Simulation summary

revPBE gives zirconium monosilicide in Cmmm a density of states within about 0.2 eV of the Fermi level of 0.472 states/eV per atom and a mean Fermi velocity of 4.312 10⁵ m/s.
SevenNet-l3i5 (machine-learned potential) gives ordered Ta₀.₇₅Nb₀.₂₅C in Cmmm a volume of 11.3 Å³/atom.
hybrid DFT (HSE06) predicts that a 2D sheet of HfSSe has an ionization potential of 6.26 eV.
DFT-LDA predicts that Al₂GaN₃ in Pm ([010] axis strained uniaxially by +1%) has a hole mass (harmonic mean over directions) of 0.612 m_e.
rigid-ion Morse (force field) predicts that ordered Ge₀.₅Si₀.₅O₂ in C2 has a volume of 17.6 Å³/atom.
Tersoff (force field) gives ordered Si₀.₅Ge₀.₅ in P3m1 ((0001)-plane biaxial strain: +2.4%) an energy relative to the unstrained cell of 14.69 meV/atom and a mean in-plane stress, positive in tension of 4.448 GPa.
DFT (PBEsol) predicts that WNbGe₂Si₂ in Cm ((001)-plane biaxial strain: -1%) has a lattice constant a of 8.700 Å, a lattice constant b of 3.249 Å, a lattice constant c of 6.603 Å, a density of 9.156 g/cm³, a mean distance to the nearest neighbour of 2.648 Å and a shortest distance from Nb to its first shell of neighbours of 2.669 Å.
DFT (PBE) gives magnesium metagermanate in C2/m ([100] axis strained uniaxially by -0.75%) an electron effective mass of 0.34 m_e.
PET-OMAD-S (machine-learned potential) gives ζ′-SnAu₅ ((0001)-plane biaxial strain: -2.25%) an energy relative to the unstrained cell of 6.253 meV/atom and a mean in-plane stress, positive in tension of -3.192 GPa.
DFT (PBE) predicts that trimanganese tetraoxide in F4̄3m has a formation energy of -1.59 eV/atom. Experimentally, Mn3O4 (I41/amd) has a formation enthalpy of -1387.8 kJ/mol (298 K).
Stillinger-Weber (force field) predicts that ordered Cd₀.₅Zn₀.₅S in P3m1 (in the unit cell of CdZnSe₂) has a shear modulus (Hill average) of 36.32 GPa, a Young's modulus (Hill average) of 88.37 GPa, an elastic constant C11 of 106.2 GPa, an elastic constant C12 of 29.90 GPa, an elastic constant C13 of 22.88 GPa and an elastic constant C33 of 104.2 GPa.
rev-vdW-DF2 predicts that SnSi₂CGe₂ in I4̄m2 ((001)-plane biaxial strain: +1.6%) (remark: doubtful) has a density of states within about 0.2 eV of the Fermi level of 0.284 states/eV per atom.
DFT (r2SCAN) gives MoTi in Pmm2 a volume of 16.0 Å³/atom.
DFT (PBE) predicts that L12 MnNi₃ in Pm3̄m ((111)-plane biaxial strain: +1%) has a density of states within about 0.2 eV of the Fermi level of 1.031 states/eV per atom, a spin polarisation near the Fermi level of 8.79 % and a largest spin moment on one atom of 3.070 μB. In the lab, unstrained MnNi3 (Cu3Au type, ordered, Pm-3m) shows an ordered moment of 3.18 μB (for Mn, 298 K, neutron diffraction).
r2SCAN+rVV10 gives FeCuO4 in Amm2 (remark: doubtful: it includes the strain energy of another functional's geometry) a formation energy of -0.66 eV/atom.
SevenNet-l3i5+D3(BJ) (machine-learned potential) gives Ti₂LaKO₆ in Amm2 a volume of 12.0 Å³/atom.
MACE-MPA-0 (machine-learned potential) predicts that cubic perovskite cesium calcium chloride in Pm3̄m (remark: without LO-TO splitting) has a highest zone-center phonon of 228 cm-1.
DFT (r2SCAN) gives WSi₃C₄ in P3m1 ((0001)-plane biaxial strain: +2.25%) a strain normal to the (0001) plane of -0.839 %.
PET-MAD-S 1.6 (machine-learned potential) predicts that La2PdCuSb4 in P-4m2 (remark: without LO-TO splitting) has a highest zone-center phonon of 170 cm-1.
DFT (PBEsol) predicts that HfZrSr₂O₆ in P4/mmm has a volume of 14.0 Å³/atom.
SCAN gives ordered AlSb₀.₇₅P₀.₂₅ in Amm2 (Ima2 ordered phase) (remark: doubtful: it includes the strain energy of another functional's geometry) an energy relative to the P-43m order of 9.745 meV/atom.
DFT (PBEsol) gives V₃Mn₃YGe₆ in P6mm a density of states within about 0.4 eV of the Fermi level of 0.600 states/eV per atom, a spin polarisation near the Fermi level of 19.93 % and a largest spin moment on one atom of 1.937 μB.
PET-OMAD-S+D3(BJ) (machine-learned potential) gives SnSiC2 in P3m1 (P3m1 order with 38% unlike pairs) a shear modulus (Hill average) of 108.0 GPa, a Young's modulus (Hill average) of 267.6 GPa, an elastic constant C11 of 322.6 GPa, an elastic constant C12 of 103.0 GPa, an elastic constant C13 of 70.44 GPa and an elastic constant C33 of 405.1 GPa.
optB88-vdW gives a 2D sheet of Ga₆TeSe₂S₃ (uniaxial Δa/a0 = +1.6%, with a the shortest lattice vector) a theoretical smallest direct gap of 1.883 eV.
Stillinger-Weber (force field) predicts that HgCd₂S₃ in I4̄m2 (remark: without LO-TO splitting) has a highest zone-center phonon of 376 cm-1.
rVV10 gives wurtzite CdSe in P63mc a volume of 29.6 Å³/atom. When CdSe (P63mc) is measured, the volume is 28.05 Å³/atom (diffraction).
optB88-vdW gives Bi₂MnTe₄ in R3̄m a formation energy of -0.18 eV/atom.
SCAN gives ordered In₀.₇₅Al₀.₂₅P in Pmmm a density of states within about 0.2 eV of the Fermi level of 0.309 states/eV per atom.
DFT (PBE) predicts that NbBiSr₂O₆ in Pmm2 has a formation energy of -2.40 eV/atom.
PET-MAD-S 1.6+D3(BJ) (machine-learned potential) gives paraelectric lithium niobate a volume of 10.5 Å³/atom. In experiments on it, the volume is 10.29 Å³/atom (diffraction).
DFT-LDA predicts that ordered Sn₀.₅Si₀.₅O₂ in F4̄3m (remark: without LO-TO splitting) has a highest zone-center phonon of 1085 cm-1.
DFT (PBE) gives SnSi₆C₇ in R3m ((112̄0)-plane biaxial strain: +2%) an electron effective mass of 0.43 m_e.